Calculated properties

According to MS0, InCu2Mg3 [P4/mmm] (-0.75% isotropic strain within the (001) plane) has a density of states within about 0.2 eV of the Fermi energy of 0.292 states/eV per atom. At the SevenNet-0 (machine-learned potential) level, Al5PtTi [P4/mmm] shows a C44 of 20.33 GPa, a ν (Hill average) of 0.418, a polycrystalline longitudinal elastic wave velocity vl of 4.985 km s⁻¹, a transverse wave speed cT in a polycrystalline solid of 1.874 km s⁻¹ and a θD^el of 248.4 K. At the GGA-PBEsol level, HgBe3S3Se [P3m1] shows a K0 of 78 GPa. According to GGA-PBEsol, Ca4BiSe2I [I4/mmm] has a C33 of 83.44 GPa, a C44 of 18.10 GPa, a ν (Hill average) of 0.237, a polycrystalline longitudinal elastic wave velocity vl of 3.973 km s⁻¹, a transverse wave speed cT in a polycrystalline solid of 2.332 km s⁻¹ and a θD^el of 250.1 K. At the GGA-PBEsol level, Ti2Co [I4/mmm] (at 2 GPa) shows an average volume per atom of 13.6 A^3/atom. In experiments on Ti2Co (Fd-3m) at ambient pressure, the volume is 12.70 Å³/atom (diffraction). At the MACE-MPA-0 (machine-learned potential) level, CuIrRuNb [Pmmm] shows a GH of 109.3 GPa, a Hill Young's modulus EH of 291.1 GPa, a ν (Hill average) of 0.332, a polycrystalline longitudinal elastic wave velocity vl of 5.786 km s⁻¹, a transverse wave speed cT in a polycrystalline solid of 2.904 km s⁻¹ and a θD^el of 398.5 K. According to GGA-PBEsol, Ba4Si2SeS7 [P1] has an average volume per atom of 26.4 A^3/atom. At the r2SCAN meta-GGA level, Ga3In4P3As4 [R3m] shows an electron effective mass of 0.04 m_e. According to r2SCAN meta-GGA, Sn2AgIn2 [P-3m1] has an enthalpy of formation of 0.10 eV/atom. According to DFT-LDA, Ga2Se2Te [R-3m] has an average volume per atom of 22.3 A^3/atom. Experimentally, Ga2Se2Te (I41md) has a volume of 28.26 Å³/atom (diffraction). At the r2SCAN meta-GGA level, Al2SrTe4 [I422] shows an enthalpy of formation of -1.00 eV/atom. According to PET-OMAD-S (machine-learned potential), Al2CoFe [Fm-3m] has a polycrystalline longitudinal elastic wave velocity vl of 7.401 km s⁻¹, a transverse wave speed cT in a polycrystalline solid of 4.337 km s⁻¹ and a θD^el of 637.8 K. At the PET-OMat-S (machine-learned potential) level, Rb2TlI3 [Immm] (-0.75% biaxial strain in the (001) plane) shows a strain-induced change in total energy of 0.312 meV per atom and an average in-plane normal stress (+ tensile, − compressive) of -0.135 GPa. At the rVV10 level, GaSbSeTe2 [C2/m] shows a density of states within about 0.2 eV of the Fermi energy of 0.116 states/eV per atom. At the GGA-PBEsol level, RhCs2ClBr5 [I4mm] shows a density of states within about 0.2 eV of the Fermi energy of 0.997 states/eV per atom, a spin polarization around the Fermi energy of -57.22 %, a GH of 5.33 GPa, a Hill Young's modulus EH of 13.95 GPa, a C11 of 21.55 GPa and a C12 of 4.19 GPa. According to PET-OMAD-S (machine-learned potential), SnSi4Ge2C [Cm] has a GH of 45.99 GPa, a Hill Young's modulus EH of 117.6 GPa, a highest zone-center phonon frequency of the computed cell of 697.0 cm⁻¹, a ΔH_mix relative to SnSi6C (Cm) and SnGe6C (Cm) of 7.641 meV per atom, a ν (Hill average) of 0.279 and an empirically predicted hardness HV of 6.945 GPa.